Calculations on defect chalcopyrite CdAl₂S₄ [I4̄, tetragonal] with DFT-PBEsol yield a lattice constant a of 5.522 Å and a lattice constant c of 10.14 Å. Experiment gives CdAl2S4 (I-4) a = 5.56, c = 10.3 Å.
Calculations on Cu₂InAlO₄ [C2/m, monoclinic] with DFT-PBE yield a lattice constant a of 11.69 Å, a lattice constant b of 3.095 Å, a lattice constant c of 5.480 Å, a density of 5.634 g/cm³, a mean distance to the nearest neighbour of 1.919 Å and a β of the conventional cell of 98.24 °.
With DFT-PBE, we obtain for YSc₄GaN₆ [C2, monoclinic] a lattice constant a of 5.581 Å, a lattice constant b of 9.656 Å, a lattice constant c of 5.591 Å, a density of 4.939 g/cm³, a mean distance to the nearest neighbour of 2.227 Å and a β of the conventional cell of 109.5 °.
Calculations on CaZnO₂ [P4̄m2, tetragonal] with DFT-PBEsol yield a lattice constant a of 3.819 Å and a lattice constant c of 3.538 Å.
Calculations on HfTiS₄ [Cmmm, orthorhombic] with DFT-r2SCAN yield a lattice constant a of 8.385 Å, a lattice constant b of 8.447 Å, a lattice constant c of 3.572 Å, a density of 4.654 g/cm³, a mean distance to the nearest neighbour of 2.440 Å and a shortest distance between two atoms of 2.400 Å.
Calculations on a copper-on-mercury substitution (Cu_Hg) (site 1 of 2) in CdHg₄Te₅ [F222, orthorhombic] (1 in every 12 substituted) with DFT-r2SCAN yield a lattice constant a of 6.495 Å, a lattice constant b of 6.543 Å, a lattice constant c of 32.51 Å, a mean distance from the doped site to its 4 nearest neighbours of 2.581 Å and a change in volume per atom of -2.592 %.
With DFT-PBEsol, we obtain for a tungsten-on-niobium substitution (W_Nb) in TiNbGe₂Si₂ [C2, monoclinic] (dopant: W, 16.7%) a lattice constant a of 4.855 Å, a lattice constant b of 8.406 Å, a lattice constant c of 4.970 Å, a mean distance from the doped site to its 10 nearest neighbours of 2.712 Å and a change in volume per atom of -0.642 %.
With DFT-PBE, we obtain for a nickel-on-cobalt substitution (Ni_Co) in MnCo₂Ge [Fm3̄m, cubic] (dopant: Ni, 6.25%) a lattice constant a of 5.741 Å, a mean distance from the doped site to its 8 nearest neighbours of 2.508 Å and a change in volume per atom of 0.497 %.
With DFT-PBEsol, we obtain for ZrTiSi2 [Pmc21] a lattice constant a of 3.697 Å, a lattice constant b of 5.139 Å and a lattice constant c of 6.739 Å.
Calculations on SnSiGe₂ [P6₃mc, hexagonal] with DFT-PBEsol yield a lattice constant a of 4.123 Å, a lattice constant c of 13.55 Å, a density of 4.861 g/cm³, a mean distance to the nearest neighbour of 2.479 Å and a shortest distance between two atoms other than H of 2.426 Å.
With DFT-PBE, we obtain for a gold-on-cadmium substitution (Au_Cd) in CdCr₂S₄ [I4₁/amd, tetragonal] (1 in every 4 substituted) a lattice constant a of 7.263 Å, a lattice constant c of 10.24 Å, a mean distance from the doped site to its 4 nearest neighbours of 2.463 Å and a change in volume per atom of -1.547 %.
Calculations on D03 Fe₃Al with DFT-PBEsol yield a lattice constant a of 5.685 Å. Experimentally, it has a = 5.791 Å (D0_3).
Calculations on NbSeTe [P6₃mc, hexagonal] with rev-vdW-DF2 yield a lattice constant a of 3.557 Å, a lattice constant c of 13.42 Å, a density of 6.761 g/cm³, a mean distance to the nearest neighbour of 2.673 Å and a mean spacing of the layers of 6.711 Å.
Calculations on FeCoB₂ [Pmn2₁, orthorhombic] with DFT-PBEsol yield a lattice constant a of 2.984 Å, a lattice constant b of 5.218 Å, a lattice constant c of 3.920 Å, a density of 7.423 g/cm³, a mean distance to the nearest neighbour of 1.950 Å and a shortest distance between two atoms of 1.811 Å.
With DFT-PBE, we obtain for a (100) thin film of NbMo (with a thickness of about 8 Å) a lattice constant a of 4.527 Å, a lattice constant b of 4.603 Å, a mean distance to the nearest neighbour of 2.685 Å and a height between the outermost atoms of 6.333 Å.
Calculations on Sb substituting for Te (next to 4 Cd) in MgCdZnTe3 [P3m1] (1 in 18) with DFT-r2SCAN yield a lattice constant a of 4.478 Å, a lattice constant c of 22.41 Å, a mean distance from the doped site to its 4 nearest neighbours of 2.759 Å and a change in volume per atom of -0.271 %.
With DFT-PBEsol, we obtain for a (001) film of CoAl2 (about 8 Å thick) (remark: doubtful) a lattice constant a of 3.011 Å, a mean distance to the nearest neighbour of 2.478 Å and a height between the outermost atoms of 6.717 Å.
With DFT-PBEsol, we obtain for GeSi₅ [P1̄, triclinic] a lattice constant a of 3.877 Å, a lattice constant b of 6.716 Å and a lattice constant c of 10.23 Å.
With DFT-PBE, we obtain for an aluminum-on-silicon substitution (Al_Si) (site 2 of 5) in Pt₄NiSi₅ [P3m1, trigonal] (dopant: Al, 6.67%) a lattice constant a of 3.784 Å, a lattice constant c of 12.98 Å, a mean distance from the doped site to its 7 nearest neighbours of 2.591 Å and a change in volume per atom of 0.145 %.
Calculations on hollandite KIr₄O₈ [I4/m, tetragonal] with DFT-PBE yield a lattice constant a of 10.06 Å and a lattice constant c of 3.206 Å. Experimentally, KIr4O8 (I4/m) has a = 10.049, c = 3.15 Å (110 K, diffraction).
With DFT-PBEsol, we obtain for a nickel-on-titanium substitution (Ni_Ti) in tetragonal SrTiO₃ [I4/mcm, tetragonal] (1 in every 8 substituted) a lattice constant a of 5.471 Å, a lattice constant c of 7.772 Å, a mean distance from the doped site to its 6 nearest neighbours of 1.897 Å and a change in volume per atom of -1.468 %.
Calculations on ZrSn₃Se₈ [P3̄m1, trigonal] with PBE+D3(BJ) yield a lattice constant a of 7.643 Å, a lattice constant c of 5.983 Å, a density of 5.921 g/cm³, a mean distance to the nearest neighbour of 2.708 Å and a mean spacing of the layers of 5.983 Å.
Calculations on Ni3In2Bi2 [C2/m] with DFT-PBE yield a lattice constant a of 12.90 Å, a lattice constant b of 4.179 Å, a lattice constant c of 5.526 Å, a density of 9.694 g/cm³, a mean distance to the nearest neighbour of 2.649 Å and a β of the conventional cell of 108.6 °.
Calculations on a nitrogen-on-selenium substitution (N_Se) in WSSe [P6̄m2, hexagonal] (1 in every 8 substituted) with PBE+D3(BJ) yield a lattice constant a of 3.196 Å, a lattice constant c of 12.46 Å, a mean distance from the doped site to its 3 nearest neighbours of 1.995 Å and a change in volume per atom of -1.186 %.
Calculations on Ga substituting for Zn in CdZnO2 [P3m1] (under -0.75% of biaxial strain in the (0001) plane (on the ordered crystal's own axes), 1 in 9) with DFT-PBEsol yield a lattice constant a of 3.354 Å, a lattice constant c of 5.696 Å, a mean distance from the doped site to its 4 nearest neighbours of 1.896 Å and a change in volume per atom of 0.335 %.
Calculations on NaScNCl [R3m] with DFT-PBEsol yield a lattice constant a of 3.378 Å, a lattice constant c of 19.12 Å, a density of 3.095 g/cm³, a mean distance to the nearest neighbour of 2.375 Å and a mean distance from Na to its 6 nearest neighbours of 2.680 Å.
Calculations on Ni2P [P-62m] with DFT-PBE yield a lattice constant a of 5.881 Å, a lattice constant c of 3.364 Å, a density of 7.335 g/cm³, a mean distance to the nearest neighbour of 2.261 Å and a mean distance from Ni to its 4 nearest neighbours of 2.337 Å. Measurements on it find a = 5.865 Å (Fe2P type, XRD) and a density of 7.33 g/cm³ (300 K).
Calculations on Sc₃InN₄ [Pmmm, orthorhombic] with DFT-r2SCAN yield a lattice constant a of 3.219 Å, a lattice constant b of 4.560 Å, a lattice constant c of 12.85 Å, a density of 5.383 g/cm³, a mean distance to the nearest neighbour of 2.258 Å and a mean distance from In to its 6 nearest neighbours of 2.299 Å.
With DFT-PBE, we obtain for BaSr₂P₂O₈ [R3̄m, rhombohedral] a lattice constant a of 5.517 Å and a lattice constant c of 20.49 Å.
Calculations on HfSn₃S₈ [R3m, rhombohedral] with DFT-r2SCAN yield a lattice constant a of 14.77 Å and a lattice constant c of 18.04 Å.
With DFT-r2SCAN, we obtain for a magnesium-on-copper substitution (Mg_Cu) in chalcopyrite CuGaSe₂ (dopant: Mg, 25%) a lattice constant a of 5.700 Å, a lattice constant c of 11.37 Å, a mean distance from the doped site to its 4 nearest neighbours of 2.568 Å and a change in volume per atom of 5.740 %.
With DFT-PBEsol, we obtain for Ge₃SiO₈ [C2/m, monoclinic] a lattice constant a of 8.716 Å, a lattice constant b of 5.676 Å and a lattice constant c of 4.373 Å.